Simulation summary

With PET-OMAD-S (machine-learned potential), we obtain for K4Pb2S2TeSe in Pm a volume of 37.0 Å³ per atom.
With GGA-PBEsol, we obtain for Ti₃RuAl₂N₂ in P3m1, No. 156 a heat of formation of -0.93 eV per atom.
With RPA@PBEsol, we obtain for MnCoS₂ in P4̄m2, No. 115 (remark: doubtful: it includes the strain energy of another functional's geometry) a heat of formation of -0.51 eV per atom.
Calculations on VRu₂Si in Fm3̄m, No. 225 with r2SCAN+SOC (remark: not the ground state) yield a net magnetization of 0.25 μB per atom.
Calculations on ScPt₂Al in P6₃/mmc, No. 194 (constrained to the ScPt₂Sn lattice) with LDA yield an electronic density of states near the Fermi level (within about 0.2 eV) of 0.652 states/eV per atom.
Calculations on Ba₄FeCoO₆ in C2/m, No. 12 with PBEsol+SOC yield a net magnetization of 0.39 μB per atom.
With HSEsol, we obtain for Sr₂InSi in Amm2, No. 38 an incompressibility of 39 GPa.
Calculations on Cs2SrMnI2Br4 in I4/mmm with LDA+U yield a largest local magnetic moment (spin contribution) of 4.555 μB.
Calculations on Nb6RuSn in Pm-3 with PET-MAD-S 1.6 (machine-learned potential) (remark: without LO-TO splitting) yield a maximum zone-center phonon frequency (no LO-TO splitting) of 244 1/cm.
With GGA-PBEsol, we obtain for MoAs in P-6m2 a volume of 15.8 Å³ per atom.
Calculations on Zr₆PdSb in Pm3̄, No. 200 with MACE-MPA-0 (machine-learned potential) yield an incompressibility of 104 GPa.
Calculations on Ga₂Al₂Te₅S in Cm, No. 8 with HSE06+D3(BJ) yield a directional harmonic mean hole mass ⟨1/m_h*⟩⁻¹ of 0.374 m₀, a polycrystalline shear modulus in the Voigt-Reuss-Hill approximation of 20.05 GPa, a modulus of elasticity (Hill average) of 51.29 GPa and a Poisson's ratio ν_H in the Hill approximation of 0.279.
With MS-PBEl, we obtain for SrLaFe₂O₆ in Fm3̄m, No. 225 a volume of 11.5 Å³ per atom.
Calculations on CsAsO₃ in Pmmn, No. 59 with GGA-PBEsol yield a volume of 19.2 Å³ per atom.
With r2SCAN+D3(BJ)-ATM, we obtain for zinc blende indium phosphide (uniaxial strain ε = +2.4% along [110]) a volume of 25.7 Å³ per atom. As measured, unstrained InP (F-43m) has a volume of 25.03 Å³/atom (diffraction).
With GGA-PBEsol, we obtain for Ta₆Zn₂AlIn₃ in I4mm, No. 107 (remark: without LO-TO splitting) a maximum zone-center phonon frequency (no LO-TO splitting) of 268 1/cm.